[GGA-PBE] ScPb2AsO6 [Fm-3m]: formation energy = -1.7 eV/atom
[GGA-PBE] GeSiO4 [Cmmm], -1% uniaxial strain along [100]: lattice constant a = 6.065 Å, lattice constant b = 6.194 Å, lattice constant c = 2.811 Å, density = 5.180 g/cm³, mean distance to the nearest neighbour = 1.816 Å, shortest distance from O to its first shell of neighbours = 1.800 Å
[revTPSS] zinc blende gallium nitride: volume = 12 Å³/atom; vs measured: GaN (P63mc): volume = 11.52 Å³/atom (diffraction)
[GGA-PBE] Co2Ni3Si10 [I4/mmm], -1.5% biaxial strain in the (001) plane: volume = 13 Å³/atom